Simulation summary

brownmillerite-type Ca2Al2O5, at 4 GPa / DFT (PBEsol) / average volume per atom 11 Å3/atom
CaZrO3 (calcium zirconium oxide) (Cmcm) / r2SCAN meta-GGA / average volume per atom 13 Å3/atom [measured: CaZrO3 (Pm-3m): volume = 12.99 Å³/atom (diffraction)]
FeSi-type RuSi (P213) / HSE06 hybrid DFT / average volume per atom 13 Å3/atom
MgBeZn4Se6 (magnesium beryllium zinc selenide) (P3m1) / SevenNet-0 (machine-learned potential) / average volume per atom 23 Å3/atom
In3GaP3Bi (Cm) / DFT (PBEsol) / average volume per atom 27 Å3/atom
MoMnAs (P-43m) / PET-OMat-S (machine-learned potential) / average volume per atom 16 Å3/atom
CaMgSc8Cd2Zn4 (P2/m) / MACE-MPA-0 (machine-learned potential) / average volume per atom 21 Å3/atom
C22H14N2 (P21/c), at 1.5 GPa / r²SCAN+D3(BJ) / average volume per atom 8 Å3/atom [measured: C22H14N2 (P21/c) at ambient pressure: volume = 9.59 Å³/atom (293 K, diffraction)]
C13H6F4O4S (P212121) / SevenNet-0+D3(BJ) (machine-learned potential) / average volume per atom 11 Å3/atom [measured: volume = 10.89 Å³/atom (120 K, diffraction)]
A15 Ta3Au, -1.2% uniaxial strain along [110] / DFT (PBEsol) / average volume per atom 17 Å3/atom [measured: unstrained Ta3Au (Pm-3n): volume = 17.78 Å³/atom (diffraction)]
C5H14ClN3 (P21/c), at 2 GPa / optB88-vdW / average volume per atom 8 Å3/atom [measured: C5H14ClN3 (P21/c) at ambient pressure: volume = 8.91 Å³/atom (120 K, diffraction)]
Rb4CuAu3O8 (Cm), at 1.5 GPa / HSE06 hybrid DFT / average volume per atom 20 Å3/atom
Ba2PdCu3Ga4 (P-4m2) / r2SCAN meta-GGA / average volume per atom 21 Å3/atom
SrZrTeO6 (P312) / r2SCAN meta-GGA / average volume per atom 15 Å3/atom
LaNiAs2 (lanthanum nickel arsenide) (P4/nmm), +1% biaxial strain in the (001) plane / HISS+SOC / average volume per atom 21 Å3/atom
MnCo2InN (manganese cobalt indium nitride) (P4/mmm), -1.6% uniaxial strain along [001] / MACE-MPA-0 (machine-learned potential) / average volume per atom 12 Å3/atom